First-principles data

According to PET-OMAD-S (machine-learned potential), delafossite YCuO2 (space group R-3m) (+2.4% biaxial strain in the (10-10) plane, other dimensions held) has a strain energy per atom of 16.71 meV/atom and a mean biaxial stress (tension positive) of 6.960 GPa. According to r2SCAN meta-GGA, Hf6ZnAl5 (space group Cmmm, no. 65) has an average volume per atom of 18.4 Å^3/atom. According to HSE06 hybrid DFT, SrLiP (space group P6_3/mmc, no. 194) has a theoretical energy gap of 2.00 eV. As measured, unstrained MgTiO3 (R-3) has a volume of 10.26 Å³/atom (diffraction). According to DFT (PBEsol), LiNbO3-type MgTiO3 (space group R3c) (+2% biaxial strain in the (0001) plane) has an average volume per atom of 10.4 Å^3/atom. At the MACE-MPA-0 (machine-learned potential) level, Ru2IrO6 (space group P-3m1, no. 164) ((0001) in-plane biaxial strain of +1.6%) shows a strain energy per atom of 5.461 meV/atom and a mean biaxial stress (tension positive) of 5.454 GPa. According to DFT (PBEsol), Zr2Ti2CrN5 (space group Cm, no. 8) (ferromagnetic alignment) has an average volume per atom of 10.1 Å^3/atom. At the GFN1-xTB (tight binding) level, zinc-blende Si0.5Ge0.5 (+2% strain along [001], no Poisson relaxation) shows an electron effective mass m* of 0.32 mₑ. According to PET-MAD-S 1.6 (machine-learned potential), SrLaF5 (space group C2/c, no. 15) (remark: without LO-TO splitting) has a highest optical phonon frequency at Γ of 414 cm-1. According to DFT (PBEsol), Ag3CuAl2 (space group Amm2, no. 38) has an average volume per atom of 15.2 Å^3/atom. At the PET-OMat-S (machine-learned potential) level, Sc3Ru2Zn4 (space group C2/m, no. 12) shows a lowest q = 0 optical phonon frequency ν_opt (minus sign if imaginary) of 78.02 cm-1. According to DFT (PBEsol), Sn7Te (space group Fm-3m, no. 225) has a lowest q = 0 optical phonon frequency ν_opt (minus sign if imaginary) of 14.27 cm-1. At the r²SCAN+D3(BJ) level, TaSn3SSe7 (space group P3m1, no. 156) ((0001) in-plane biaxial strain of +0.5%) shows an a-axis lattice constant of 3.743 Å, a length of lattice vector c of 24.68 Å, a mass per unit volume of 6.222 g/cc, a mean nearest-neighbour distance of 2.662 Å, a shortest Se–neighbor distance in the first coordination shell of 2.640 Å and a longest Se–X distance (X = first-shell neighbor) of 2.690 Å. At the MACE-MPA-0 (machine-learned potential) level, ZnIn2SnO6 (space group R3, no. 146) shows a K0 of 140 GPa. According to BEEF-vdW, Ti2Se3 (space group R-3m, no. 166) (+2% uniaxial strain parallel to [11-20]) has an average DOS within approximately ±0.2 eV of the Fermi level of 0.965 states/eV per atom, a strain energy per atom of 1.766 meV/atom and a σ (uniaxial, tension positive) of 1.646 GPa. At the r²SCAN+D3(BJ) level, Sc2S2Se (space group R-3m) shows a theoretical energy gap of 2.10 eV. In experiments on unstrained Ni0.5Pt0.5 (alloy, Fm-3m), the saturation moment per atom is 0.22 μB (average moment per atom). According to vdW-DF2, NiPt (space group P2/m, no. 10) (+3% strain along [001], no Poisson relaxation) has a net magnetic moment μ of 0.46 μB per atom. At the DFT (PBEsol) level, BaLaPSe (space group R3m) shows an average volume per atom of 30.7 Å^3/atom. According to rVV10, C8H10Se4 (space group P2_1, no. 4) has a K0 of 13 GPa. According to r2SCAN meta-GGA, RbMnCl3 (space group Pm-3m) has an average volume per atom of 25.4 Å^3/atom. At the DFT (PBEsol) level, TlBr2I (space group P6_3/mmc, no. 194) shows an E_f of -0.59 eV/atom. According to PET-OMat-S (machine-learned potential), PbGeS3 (space group P-31m, no. 162) (remark: doubtful: it includes the strain energy of another functional's geometry) has an E_f of -0.25 eV/atom. According to DFT-LDA, As2O2Te (space group I4/mmm, no. 139) has a theoretical energy gap of 0.00 eV. At the LAK level, Pb2Hg2SeTe3 (space group P-4m2) shows an average volume per atom of 41.9 Å^3/atom. According to EAM (force field), TaTi (space group P4/nmm, no. 129) ((100) in-plane biaxial strain of -1.5%) has a strain energy per atom of 3.022 meV/atom and a mean biaxial stress (tension positive) of -1.796 GPa.